Calculated properties

Ca2SbPO6 in Fm-3m, cubic by r2SCAN → calculated smallest direct gap 3.426 eV
Bi4Se3Te3, sheet by r2SCAN → calculated smallest direct gap 1.440 eV
M'-TaYO4 by GLLB-SC → calculated smallest direct gap 7.012 eV [lab value: TaYO4 (C2/c): band gap 5.0 eV (transmittance)]
Ga2Co3Fe3C in P4mm, tetragonal by PET-OMat-S (machine-learned potential) → G_H 82.66 GPa, Young's modulus E in the Hill approximation 214.2 GPa, C11 309.5 GPa, C12 91.30 GPa, C13 137.4 GPa, C33 226.2 GPa